First-principles data

[PW91] rutile MoO₂ [P4₂/mnm]: net magnetization = 0.65 μB/atom
[PBE] WSeTe, freestanding sheet: valence band maximum below the vacuum level = 4.81 eV
[PBE] GeSi₂N₄ [P2₁/m], (001) plane strained biaxially by -2%: cell parameter a = 7.637 Å, b-axis length = 2.926 Å, c = 7.875 Å, ρ_calc = 3.983 g/cc, average nearest-neighbor distance = 1.748 Å, min. Ge–1NN distance = 1.819 Å
[PW91] NbTaN₂ [Imm2], -3% equibiaxial strain in (100), other strain components zero: electronic density of states near the Fermi level (within about 0.2 eV) = 0.076 states/eV per atom, E_strain = 55.18 meV per atom, mean in-plane normal stress in the tension-positive convention = -28.64 GPa
[r2SCAN] RbAgCl2 [P-3m1]: calculated band gap = 3.11 eV
[SevenNet-0 (machine-learned potential)] Zn₂SSe [P3m1], (0001) plane strained biaxially by -1.2%: E_strain = 2.403 meV per atom, mean in-plane normal stress in the tension-positive convention = -1.483 GPa
[LDA] AlBaS₂F [P4/mmm]: G_VRH = 59.99 GPa, VRH Young's modulus = 145.8 GPa, elastic constant C11 = 160.5 GPa, elastic constant C12 = 47.37 GPa, elastic constant C13 = 53.01 GPa, elastic constant C33 = 141.6 GPa
[PBE] ScAlO3 [R3c]: average volume per atom = 10.0 Å^3/atom; vs experiment: ScAlO3 (Pnma): volume = 9.30 Å³/atom (diffraction)
[PBEsol] CsTlTiF6 [P3m1] (remark: doubtful): directionally averaged hole effective mass (harmonic mean) = 2.699 mₑ
[HSE06@PBE] AlGaIn₄N₆ [P3m1], under uniaxial strain of +1% in the [112̄0] direction: calculated band gap = 1.32 eV
[PBE] LaYO3 [P3m1], -3.6% biaxial strain in the (11-20) plane, other dimensions held: wavenumber of the lowest-lying optical phonon at the Brillouin zone centre (negative if imaginary) = 126.8 cm-1, mean clamped-ion dielectric constant = 4.697, directionally averaged long-wavelength refractive index = 2.167
[PBE] SnAuNi₂ [P4₂/mmc]: ΔEf = -0.05 eV/atom
[PBE] ScGe2TaO6 [Fm-3m], at 1.5 GPa: effective mass of electrons = 0.29 mₑ
[PBE] zinc-blende AlAs [F4̄3m], (001) plane strained biaxially by -1%: effective mass of electrons = 0.32 mₑ; vs experiment: unstrained AlAs (zincblende, F-43m): electron mass = 0.35 m_e (300 K)
[LDA] CrBC [R-3m] (remark: doubtful: it includes the strain energy of another functional's geometry): ΔEf = 0.30 eV/atom
[PBE+D3(BJ)] GeSnS₂Se₂, freestanding sheet, biaxial strain ε∥ = -1.2%: conduction band minimum below the vacuum level = 5.46 eV
[PBE] Sn₂SSe [R3̄m], (112̄0) plane strained biaxially by -0.5%: E_strain = 0.442 meV per atom, mean in-plane normal stress in the tension-positive convention = -0.522 GPa
[PBE+D3(BJ)] W₃NbS₈ [P6̄m2], (0001) plane strained biaxially by +1.2% (remark: doubtful: the average over energy may be far from the value at the Fermi level itself, and can even change the other way): electronic density of states near the Fermi level (within about 0.4 eV) = 0.190 states/eV per atom
[PBE] BiCuO₂ [P4mm]: ρ_calc = 8.351 g/cc, average nearest-neighbor distance = 2.128 Å, cell parameter a = 4.072 Å, c = 3.652 Å, mean distance d_avg of the 4 nearest atoms from the Cu site = 2.065 Å
[HSE06@PBE] carobbiite (KF), under uniaxial strain of +1% in the [111] direction: calculated band gap = 8.38 eV; vs experiment: unstrained KF (rocksalt, Fm-3m): band gap = 10.7 eV
[LDA (VWN)] HfSSe, freestanding sheet: calculated band gap = 0.71 eV
[PBE+D3(BJ)] matlockite-type BaFI [P4/nmm], under uniaxial strain of -2.25% in the [110] direction (remark: doubtful: it relaxed to a cell whose proportions differ from the given one's by over 8%): directionally averaged hole effective mass (harmonic mean) = 0.906 mₑ, E_strain = 2.320 meV per atom, uniaxial stress (tension positive) = -1.140 GPa
[r2SCAN] SnSi₃C₄ [P4̄3m]: average volume per atom = 11.6 Å^3/atom
[LDA] AgScO₂ [R3m] (remark: doubtful): directionally averaged hole effective mass (harmonic mean) = 3.402 mₑ